MnP-type PtGe in Pnma by BEEF-vdW → a-axis length 5.885 Å, lattice parameter b 3.758 Å, c-axis lattice parameter 6.226 Å [measured: a = 5.732, b = 3.701, c = 6.088 Å (diffraction, on the paper's own axes)]
tetragonal ThOTe in P4/nmm by HSEsol → ΔHf -2.87 eV atom⁻¹
bcc Cr by r2SCAN+D4 (remark: in its own antiferromagnetic order) → magnetic moment per atom 0.00 μB per atom
monoclinic MoO₂ in P2₁/c by BEEF-vdW → ΔHf -1.89 eV atom⁻¹ [measured: formation enthalpy -588.9 kJ/mol (298 K)]
tetragonal ZrSiS in P4/nmm by RPBE (remark: without LO-TO splitting) → highest phonon wavenumber at q = 0 (without LO–TO splitting) 334 cm⁻¹ [measured: highest zone-centre phonon 347 cm⁻¹ (tetragonal PbFCl-type, single crystal, 300 K, Raman spectroscopy)]
monoclinic Tl₃CuNb₂Se₁₂ in P2₁/c by revPBE+D3 (remark: D3 may have made this false) → cell volume per atom 26.2 Å³/atom [measured: volume 26.09 Å³/atom (175 K, diffraction)]
triclinic La₄Cu₆MnS₁₀ in P1̄ by HSE06+D3 (remark: D3 may have made this false) → calculated band gap 2.49 eV
cubic YRh₂ in Fd3̄m by HSE06+D3 → a-axis length 7.363 Å [measured: a = 7.459 Å (C15 Cu2Mg type)]
tetragonal Mo₅Si₃ in I4/mcm by revPBE → cell volume per atom 14.6 Å³/atom [measured: volume 14.17 Å³/atom (diffraction)]
orthorhombic Ta₃N₅ by OFR2 → ΔHf -1.20 eV atom⁻¹ [measured: formation enthalpy -849.8 kJ/mol (powder, high-temperature oxide melt drop solution calorimetry)]
zincochromite (ZnCr₂O₄) by vdW-DF-cx → Cr spin magnetic moment ms 2.32 Bohr magnetons
η-AuSn₄ in Ccce by GGA-PBE → ΔHf -0.07 eV atom⁻¹ [measured: AuSn4 (η, PtSn4 type, Aea2): formation enthalpy -39.5 kJ/mol, or -0.0819 eV/atom]
Nb3Br8 in R-3m by PBE+D3 → a-axis length 7.059 Å, c-axis lattice parameter 38.606 Å [measured: a = 7.08, c = 38.975 Å (β)]
2H-SnS2 in P-3m1 by HSE → cell volume per atom 27.1 Å³/atom
SrSn2Se4 in Fdd2 by r²SCAN (remark: it relaxed far from the starting structure) → binding energy per atom relative to free atoms 3.59 eV atom⁻¹
hexagonal NbAu₂ in P6/mmm by HSEsol → cell volume per atom 16.6 Å³/atom [measured: volume 16.89 Å³/atom (diffraction)]